Crystal & Space group & Functional & Volume [Å³/atom] & experiment \\
\hline
rhombohedral scandium fluoride & R$\bar{3}$c, #167 & GGA-PBEsol & 16.2 & ScF3 (Pm-3m): volume = 16.15 Å³/atom (300 K, diffraction) \\